Calculated properties

orthorhombic VMo2Si6 (space group Fmmm) | GGA-PBE | volume 13 Å³ per atom
Ag3Cu2NiSn2 (space group R3m) | SevenNet-l3i5 (machine-learned potential) | volume 17 Å³ per atom
orthorhombic LiTaO3 (space group Cmcm) | GGA-PBEsol | volume 14 Å³ per atom; vs lab value: LiTaO3 (R3c): volume = 10.56 Å³/atom (diffraction)
cubic Au (space group Im-3m) | r²SCAN | volume 18 Å³ per atom; vs lab value: Au (Fm-3m): volume = 16.96 Å³/atom (diffraction)
monoclinic ordered Hf0.5Zr0.5O2 (space group Pc), -2.4% equibiaxial strain in (001) | GGA-PBEsol | volume 11 Å³ per atom
orthorhombic Ba2SiO4 (space group Pnma), at 4 GPa | rigid-ion Morse (force field) | volume 16 Å³ per atom; vs lab value: Ba2SiO4 (Pnma) at ambient pressure: volume = 15.84 Å³/atom (diffraction)
rhombohedral InAgBr2 (space group R3m) | GGA-PBEsol | volume 35 Å³ per atom
Co3NiCu (space group R3m), +1.6% uniaxial strain along [0001] | EAM (force field) | volume 11 Å³ per atom
hexagonal AsF5 (space group P6_3/mmc) | PET-MAD-S 1.6+D3(BJ) (machine-learned potential) | volume 14 Å³ per atom; vs lab value: volume = 15.42 Å³/atom (diffraction)
zincblende AlN, -0.75% [111] uniaxial strain | MEAM (force field) | volume 10 Å³ per atom; vs lab value: unstrained AlN (P63mc): volume = 10.43 Å³/atom (diffraction)
monoclinic ordered Y3Sc0.5Ga0.5N4 (space group C2/m), -3% [010] uniaxial strain | GGA-PBEsol | volume 13 Å³ per atom
Hf2Ta3C5 (space group R-3m), -1% biaxial strain in the (0001) plane | GGA-PBEsol | volume 11 Å³ per atom
tetragonal Ba2CrSi2O8 (space group P4bm) | GGA-PBE | volume 15 Å³ per atom
wurtzite InAs (space group P63mc) | r²SCAN+rVV10 | volume 28 Å³ per atom; vs lab value: InAs (F-43m): volume = 27.79 Å³/atom (diffraction)
monoclinic ZnTiO3 (space group C2/m) | MACE-MPA-0+D3(BJ) (machine-learned potential) | volume 11 Å³ per atom
triclinic Hf3ZrTi2N6 (space group P-1), -0.8% equibiaxial strain in (001) | r²SCAN | volume 11 Å³ per atom
orthorhombic Fe2CoNi3B6 (space group Amm2), -2.25% equibiaxial strain in (010) | GGA-PBEsol | volume 8 Å³ per atom
tetragonal Zr2CN (space group P4/mmm), +3% [001] uniaxial strain | GGA-PBE | volume 13 Å³ per atom
Pd7Ga3 (space group C2/m), -3% biaxial strain in the (001) plane | PET-OMAD-S (machine-learned potential) | volume 14 Å³ per atom
rhombohedral CsGeCl3 (space group R3m) | GGA-PBEsol | volume 29 Å³ per atom
beta-AgLi (space group Pm-3m) | PET-MAD-S 1.6 (machine-learned potential) | volume 16 Å³ per atom; vs lab value: volume = 15.90 Å³/atom (diffraction)
TaMoS4 (space group Cm), +0.75% biaxial strain in the (100) plane | PBE+D3(BJ) | volume 18 Å³ per atom
PbGeCSi (space group R3m), at 16 GPa | revPBE | volume 16 Å³ per atom
tetragonal VCrN2 (space group P4/mmm) | GGA-PBEsol (remark: doubtful) | volume 8 Å³ per atom